DFT results

Q: What does DFT (PBEsol) give for HfNbTi2Si4 in #47 (-1% isotropic strain within the (001) plane)?
A: The volume is 15 Å³/atom.

Task: estimate the r2SCAN meta-GGA result for CdZn4SSe4 in Imm2 (+2.4% shear strain between [001] and [100]).
Answer: electron effective mass 0.13 m_e

Q: What does DFT (PBEsol) give for Ca3Zr3Sn2C2 in #115 (+0.5% isotropic strain within the (100) plane)?
A: The lattice constant c is 9.417 Å, the density is 5.253 g/cm³, the mean distance to the nearest neighbour is 2.506 Å, the shortest distance from C to its first shell of neighbours is 2.217 Å, the longest distance from C to its first shell of neighbours is 2.491 Å and the strain normal to the (100) plane is -0.202 %.

Task: estimate the vdW-DF2 result for NaLiNb2O6 in R3 (remark: doubtful: it includes the strain energy of another functional's geometry).
Answer: formation energy -2.9 eV/atom

Q: What does GLLB-SC give for BaSrHf2O6 in #123?
A: The electron effective mass is 0.56 m_e.

Task: estimate the GFN1-xTB (tight binding) result for Ga5AlP6 in #8.
Answer: volume 22 Å³/atom

Q: What does r2SCAN meta-GGA give for beta′-AgZn in #221?
A: The volume is 16 Å³/atom.
When it is measured, the volume is 15.72 Å³/atom (diffraction).

Q: What does PBE0@PBE give for Au2WS4 in #111 ([110] axis strained uniaxially by -1.5%)?
A: The calculated band gap is 1.9 eV.

Q: What does HSE03 give for Hg5S2Se2Te in #119 (in the Cd5S2Se2Te lattice)?
A: The calculated band gap is 0.0 eV.

Q: What does GLLB-SC give for GaAlN2 in #156 ([1-100] axis strained uniaxially by -1%)?
A: The electron effective mass is 0.26 m_e.

Task: estimate the MACE-MPA-0 (machine-learned potential) result for Mg2ZnO3 in #15.
Answer: volume 10 Å³/atom

Q: What does DFT (PBE) give for Ti3Se4Te2 in P-3m1 (remark: doubtful)?
A: The density of states within about 0.2 eV of the Fermi level is 0.377 states/eV per atom.

Q: What does HSE06 hybrid DFT give for AgCuI2 in #156?
A: The calculated smallest direct gap is 2.498 eV.

Q: What does PBE+U give for Eu2Cu3As4 in #72?
A: The lattice constant a is 10.22 Å, the lattice constant b is 12.03 Å and the lattice constant c is 5.958 Å.

Task: estimate the r2SCAN+rVV10 result for Cu2BiSbS4 in #11 ([010] axis strained uniaxially by +2.4%).
Answer: calculated band gap 0.6 eV

Q: What does DFT (PBEsol) give for Hf2SnSiO8 in I-4m2 (+1% biaxial strain in the (001) plane)?
A: The energy relative to the unstrained cell is 2.577 meV/atom and the mean in-plane stress, positive in tension is 3.430 GPa.

Task: estimate the PET-OMAD-S (machine-learned potential) result for PtAu in #187.
Answer: volume 16 Å³/atom

Q: What does EAM (force field) give for Cu in Im-3m?
A: The volume is 12 Å³/atom.
Measurements on Cu (Fm-3m) find a volume of 11.81 Å³/atom (diffraction).

Q: What does r2SCAN meta-GGA give for Co2SnPO7 in #8?
A: The magnetic moment is 0.0 μB/atom.

Q: What does DFT (PBE) give for La2TiFeO6 in #38?
A: The volume is 20 Å³/atom.

Q: What does PW91 give for SrAl2Si2 in P-3m1?
A: The density of states within about 0.2 eV of the Fermi level is 0.127 states/eV per atom.

Task: estimate the DFT (PBEsol) result for LaTiO3 in #167.
Answer: volume 12 Å³/atom
As measured, LaTiO3 (Pm-3m) has a volume of 12.05 Å³/atom (diffraction).

Task: estimate the r2SCAN meta-GGA result for Si4Sn3Ge in P-43m.
Answer: lattice constant a 5.899 Å, density 4.378 g/cm³ and mean distance to the nearest neighbour 2.505 Å

Task: estimate the r2SCAN meta-GGA result for WP in #187.
Answer: density of states within about 0.2 eV of the Fermi level 0.371 states/eV per atom and mean Fermi velocity 6.916 10⁵ m/s